First-principles data

TbAu2Al2 (P4/nmm); DFT (r2SCAN) (remark: 4f moments left out); net magnetic moment μ: 0.00 μB/atom
LiZnN (lithium zinc nitride) (F-43m, #216); DFT (r2SCAN); volume per atom: 9.6 Å³/atom; vs measured: volume = 9.67 Å³/atom (diffraction)
alpha-RbN3 (I4/mcm); DFT (r2SCAN); depth of the in-gap state of the self-trapped hole: 1.36 eV; stabilisation energy of the self-trapped hole relative to the delocalised hole: 0.548 eV
Y2InAl2 (P4/mbm, #127); r²SCAN+rVV10; elastic shear modulus: 48 GPa; Young modulus: 117 GPa
Ti7Nb8C16Bi (P-1); DFT (r2SCAN); net magnetic moment μ: 0.00 μB/atom
Zr3As (P42/n, #86), (310) surface plane; DFT (r2SCAN); surface energy per unit area: 1.78 J m⁻²
HgB4O7 (mercury tetraborate) (Pmn21, #31), (110) surface plane; DFT (r2SCAN); surface energy per unit area: 0.85 J m⁻²
KGdSe4 (P4/nbm, #125); DFT (r2SCAN); elastic shear modulus: 23 GPa; Young modulus: 56 GPa
CaZn2As2 (P-3m1, #164); HSE06 with spin-orbit coupling where it matters, at 300 K; hole density-of-states effective mass (HSE06): 0.31 m0
yttrium zirconate pyrochlore, (111) surface plane; DFT (r2SCAN) (remark: may be polar); surface energy per unit area: 1.47 J m⁻²
C2H2N6 (P21/c, #14); r²SCAN+rVV10; K_0: 11 GPa
Sr7Au3 (P63mc); r²SCAN+rVV10; theoretical bandgap: 0.00 eV
Lu2Mo4O15 (P21/c); hybrid DFT (HSE06); theoretical bandgap: 4.77 eV
Sc6In2O (P-3m1, #164), (20-21) surface plane; DFT (r2SCAN); r2SCAN energy change on adsorption of N2 without dissociation: -4.46 eV
Ag2AlBSe4 (I-4, #82); DFT (r2SCAN); theoretical bandgap: 1.80 eV
Sc3SbTe2 (Immm, #71), N interstitial (N_{i}); r²SCAN+rVV10; E_bind (single N interstitial): 1.40 eV; volume change on inserting one N atom: 15.8 Å3; net cell magnetic moment change ΔM for one added N atom: 0.00 μ_B
pyrite-type zinc diselenide, (511) surface plane; DFT (r2SCAN); surface energy per unit area: 0.34 J m⁻²
Mn3Co4Ge (I4/mmm, #139), (100) surface plane; RPBE; E_vac − E_F: 4.42 eV
B2CS (R3m, #160); G0W0 from r²SCAN; theoretical smallest direct gap from G0W0 with spin-orbit coupling: 5.05 eV; theoretical direct QP gap minus fundamental QP gap (G_0W_0, SOC included): 2.17 eV
Ca3Ni4Ge4 (Immm, #71); DFT (r2SCAN); elastic shear modulus: 39 GPa; Young modulus: 103 GPa
MgGeTeO6 (P-31c, #163); hybrid DFT (HSE06); theoretical bandgap: 4.76 eV
FeCo4Al3 (P4/mmm, #123); DFT (r2SCAN); formation energy: -0.45 eV atom⁻¹
Na6Si2Se7 (C2/c, #15); DFT (r2SCAN); formation energy: -1.10 eV atom⁻¹
Pb3TiO6 (C2/m, #12); r²SCAN+rVV10; D_calc: 9.50 g cm⁻³; signed distance to the hull of all other phases (positive above): 53 meV atom⁻¹; E_coh: 4.96 eV atom⁻¹
CrVO4-type InPO4 (Cmcm), no spin; hybrid DFT (HSE06); formation energy: -2.13 eV atom⁻¹
AlTi4N3 MAX phase, face: (0 0 1); DFT (r2SCAN); γ_(001) for the most stable termination: 1.99 J m⁻²; WF of the (001) termination with the lowest surface energy: 4.05 eV
HgMnCl4 (R-3m, #166); r²SCAN+rVV10; formation energy: -1.23 eV atom⁻¹
TiMn8Ni9Al18 (C2/m); DFT (r2SCAN); D_calc: 5.37 g cm⁻³; signed distance to the hull of all other phases (positive above): 18 meV atom⁻¹; E_coh: 4.30 eV atom⁻¹; DOS(E_F): 0.40 per eV per atom
Na4PbO4 (sodium orthoplumbate) (P-1, #2); r²SCAN+rVV10; volume per atom: 15.2 Å³/atom
CoSn-type PtTl; DFT (r2SCAN); D_calc: 15.16 g cm⁻³; signed distance to the hull of all other phases (positive above): 24 meV atom⁻¹; E_coh: 4.05 eV atom⁻¹; DOS(E_F): 0.27 per eV per atom
PbZrO4 (P2/c, #13); hybrid DFT (HSE06); theoretical E_g (direct): 3.45 eV; theoretical band-gap energy (incl. SOC): 3.31 eV
LaZn11 (I41/amd), (110) surface; DFT (r2SCAN); surface energy per unit area: 1.18 J m⁻²